Simulation summary

1. Sr2Pb [Fm-3m]: r²SCAN shear elastic modulus 17 GPa, Young modulus 41 GPa
2. tetragonal Ge1 O4 Zr1 [I4₁/amd]: r2SCAN, quasi-harmonic to first order r²SCAN orientation-averaged coefficient of linear thermal expansion at 300 K 2.6 ×10⁻⁶ K⁻¹, mean linear CTE (300–1000 K, r2SCAN) 3.7 ×10⁻⁶ K⁻¹, Grüneisen γ (300 K, r²SCAN) 0.63, thermal pressure coefficient αK_T at 300 K calculated with r²SCAN 1.62 MPa/K
3. tetragonal Br2 Cd1 Cl1 Cs1(102) surface [P4/mmm]: r²SCAN surface energy γ 0.20 J m-2
4. monoclinic Ca2 Nb2 O7 [Cc]: r²SCAN average volume per atom 12.9 Å³/atom; vs measured: Ca2 Nb2 O7 (Pna21): volume 12.73 Å³/atom (293 K, diffraction)
5. tetragonal Cd1 Cu2 S4 Si1 [I4̄2m], temperature: 600, bands: hse06, carriers: holes, doping: 21: strained cells' stresses (r2SCAN) longitudinal elastic constant supplied to AMSET 123 GPa
6. trigonal Ge2 N10 Sc2 Ti5 [P3̄m1]: r²SCAN enthalpy of formation -1.51 eV/atom
7. orthorhombic Ca1 H3 K1(001) surface [Pnma]: r²SCAN surface energy γ 0.49 J m-2
8. tetragonal Al1 Pt5 Te2 [I4/mmm]: r2SCAN+D4 crystallographic density D_x 13.42 g/cm3, energy relative to the most stable decomposition products 14 meV atom⁻¹, total density of states (TDOS) at E_F 0.36 per eV per atom
9. Ta5N6 [P63/mcm], (10-12) surface: r²SCAN workfunction 3.36 eV
10. trigonal Ag1 Mg1 Sb2 Tm1 [P3m1]: r2SCAN+rVV10 enthalpy of formation -0.66 eV/atom
11. Ho2Al [Pnma]: r²SCAN Fermi velocity 2.97 10⁵ m/s
12. KTaSi2O7 [P4bm], gap: own, wavelength: 589, thickness: 500: r2SCAN with independent particles and r2SCAN's gap, where absorption reaches 1 per μm photon energy at α = 1 × 10⁴ cm⁻¹ 4.82 eV
13. rhombohedral Cd1 Cl2(0001) surface [R3̄m]: r2SCAN+rVV10 IP 8.32 eV
14. orthorhombic As1 La1 P2 Si1(130) surface [Pna2₁]: r²SCAN surface energy γ 0.76 J m-2
15. LiCaCuSiS4 [I-4]: r²SCAN static k value 11.8
16. SrSbO3 [R-3], gap: G0W0: the Bethe-Salpeter equation (on r2SCAN's bands) lowest singlet exciton binding energy from the Bethe–Salpeter equation 0.281 eV, energy difference ΔE between the lowest bright exciton and the lowest singlet state 0.000 meV, splitting between the lowest singlet and the first non-dark singlet 0.000 meV, total oscillator strength density of the lowest-lying bright exciton 3.56 per nm³, lowest bright exciton oscillator strength for optimally polarised light 5.3 per nm³, E(S_1) − E(T_1) 251.9 meV
17. trigonal B2 F2 O3 Sn1 [P31m]: rev-vdW-DF2 enthalpy of formation -2.47 eV/atom
18. Rb5SnP3 [P21/c]: HSE06 calculated smallest direct band-gap energy E_g,dir 1.58 eV
19. hexagonal Cl1 Li1 [P6₃mc]: r²SCAN average volume per atom 20.4 Å³/atom; vs measured: Cl1 Li1 (Fm-3m): volume 17.00 Å³/atom (diffraction)
20. NiHf2S4 [C2/m]: r²SCAN net spin moment 0.00 μ_B/atom
21. TiMoRuTe [P4/nmm]: r²SCAN enthalpy of formation -0.13 eV/atom
22. tetragonal Ge1 Nb1 Si5 W2 [I4mm]: r²SCAN net spin moment 0.00 μ_B/atom
23. orthorhombic Hf1 Po2 Te3 [Cmcm]: vdW-DF-cx average volume per atom 33.9 Å³/atom
24. CaYCu2O4 [I4/mmm]: r2SCAN, from the optical spectrum ω_p,intra 3.89 eV
25. Be4Ge3O10 [Pmn21], temperature: 300: r²SCAN r2SCAN BTE lattice thermal conductivity along c at 300 K 20.29 W/(m K)
26. tetragonal Be1 Cu2 Se4 Si1 [I4̄], temperature: 300: Boltzmann equation in PET-MAD, on a structure that the potential relaxed and DFT didn't proportion of lattice thermal conductivity due to interband phonon tunnelling at 300 K (Boltzmann transport, machine-learned interatomic potential) 1.82 %, four-phonon scattering fraction for heat-carrying phonons at 300 K (BTE, MLIP) 14.4 %, phonon mean free path at which the normalized cumulative κ_L reaches 0.5 (BTE with an MLFF, T = 300 K) 117.8 nm, phonon thermal conductivity along a at 300 K from the BTE with MLIP force constants 5.76 W/(m K), lattice thermal conductivity κ_b at 300 K from BTE calculations with an ML potential 5.76 W/(m K), κ_ph ∥ c (300 K, BTE, ML potential) 5.87 W/(m K)
27. trigonal Ge1 Se1 [P3m1]: r2SCAN+D4 enthalpy of formation -0.18 eV/atom; vs measured: Ge1 Se1 (Pnma): formation enthalpy -50.3 kJ/mol (298.15 K)
28. cubic Ca1 O4 Rh2(100) surface [Fd3̄m]: r²SCAN surface energy γ 1.11 J m-2
29. tetragonal Mo2 S1 [P4/nmm]: r²SCAN spin polarization of the current (negative for minority spin) 0.00 %, lowest Drude plasma frequency in any crystal direction 0.88 eV, maximum directional plasma frequency ω_p,max 5.89 eV, ρλ product 11.0 10⁻¹⁶ Ω m², ρλ figure of merit along the optimum axis 7.5 10⁻¹⁶ Ω m², (ρλ)_max (worst axis) 223.3 10⁻¹⁶ Ω m²
30. monoclinic Ca2 O8 Ti3 [C2/m]: HSE06 enthalpy of formation -3.27 eV/atom
31. monoclinic As1 O6 Ta1 Te1 [P2₁]: DD-RSH-CAM with spin-orbit coupling calculated bandgap 5.40 eV
32. cubic In20 O32 Sn1 Zn3 [P4̄3m]: r2SCAN+rVV10 shear elastic modulus 42 GPa, Young modulus 116 GPa